1. GeHf5N8 (Pm): DFT-PBE K_0 121 GPa
2. W5Mo2 (Fmmm), (100) plane strained biaxially by +2.25%, remaining dimensions unchanged: DFT-PBE mean nearest-neighbour (NN) spacing 2.791 Å, minimum first-shell distance around W 2.791 Å, longest W–X distance (X = first-shell neighbor) 2.799 Å
3. ordered ZnS0.5Se0.5 (Cm): DFT-PBEsol mean atomic volume 20.7 Å³ per atom
4. MnP-type FeP (Pnma): DFT-PBEsol lattice parameter a 5.099 Å, unit-cell edge length b 3.005 Å, c-axis lattice parameter 5.709 Å, density 6.593 g/cm³, mean nearest-neighbour (NN) spacing 2.204 Å, minimum first-shell distance around P 2.204 Å [measured: a = 5.203, b = 3.108, c = 5.802 Å (orthorhombic MnP-type, Pnma setting, powder X-ray diffraction, on the paper's own axes), density = 6.07 g/cm³ (orthorhombic)]